Simulation summary

With PBEsol, we obtain for tetragonal Ba2Zn intermetallic [#139] a volume of 40.2 Å³ per atom. Calculations on NbVTe4 [P-3m1] (2 + 2 superlattice) with rev-vdW-DF2 yield a volume of 25.6 Å³ per atom. Calculations on monoclinic Am2O2BrCl [#11] (2/2 SL) with PBEsol yield a volume of 18.1 Å³ per atom. With PBEsol, we obtain for Ba2ZrTiO6 [P4mm] (1 + 1 superlattice) a volume of 13.7 Å³ per atom. Calculations on orthorhombic Mg2Zn2S2SeTe [#25] (1/1 SL) with MS0 yield a volume of 24.3 Å³ per atom. Calculations on ScNi4Zn [F-43m] with SevenNet-0 (machine-learned potential) yield a volume of 12.9 Å³ per atom. With rigid-ion Morse (force field), we obtain for Ca2ZrSiO6 [P4/mmm] (2 + 2 superlattice) a volume of 12.0 Å³ per atom. Calculations on orthorhombic Cu2SnSTe2 [#44] with PET-OMat-S (machine-learned potential) yield a volume of 26.3 Å³ per atom. Calculations on trigonal sodium lithium scandium sulfide (NaLiSc2S4) [#156] (3/3 SL) with PBEsol yield a volume of 18.8 Å³ per atom. With PET-OMat-S (machine-learned potential), we obtain for tetragonal FeMoCoPt intermetallic [#129] (1/1 SL) a volume of 13.4 Å³ per atom. Calculations on tetragonal USTe [#129] with PBEsol yield a volume of 23.4 Å³ per atom. Measurements on ZnSe (F-43m) find a volume of 22.55 Å³/atom (diffraction). With AFQMC, we obtain for zinc-blende ZnSe [F-43m] a volume of 22.7 Å³ per atom.